First-principles data

ceria (CeO2) [Fm-3m], -3% biaxial strain in the (110) plane / r2SCAN0+SOC / calculated smallest direct gap: 4.744 eV [experimental value: unstrained CeO2 (cubic fluorite, Fm-3m): smallest direct gap 3.27 eV (powder, UV-vis absorption)]
Sn4SSe2Te [Cmmm, orthorhombic], on the lattice of Pb4SSe2Te / PBEsol / lowest optical phonon at the zone centre (negative if imaginary): -61.98 cm⁻¹
SnGe8C [R3m, rhombohedral] / r2SCAN / volume: 21.8 Å³/atom
Cu2KAs2 [I4/mmm, tetragonal] / SG4 (remark: without LO-TO splitting) / highest zone-center phonon: 204 cm-1
Mo2O2BrCl7 [P1, triclinic] / HSE06+D3(BJ) / shear modulus (Hill average): 7.91 GPa / Young's modulus (Hill average): 19.24 GPa / highest zone-centre vibration of the computed cell: 1054 cm⁻¹ / energy of mixing from MoOCl4 and MoOBr4 in the I4 structure: 1.852 meV/atom / Poisson's ratio (Hill average): 0.216
AgMgBr3 [R-3, rhombohedral] / HSE06 / calculated band gap: 3.93 eV
LiRuF6 [P312], +2% biaxial strain in the (11-20) plane / vdW-DF-C09 / largest spin moment on one atom: 1.965 μB / energy relative to the unstrained cell: 1.972 meV/atom / mean in-plane stress, positive in tension: 1.298 GPa
YHfZr2 [P4/mmm] / HISS+SOC / density of states within about 0.2 eV of the Fermi level: 1.417 states/eV per atom / mean Fermi velocity: 2.726 10⁵ m/s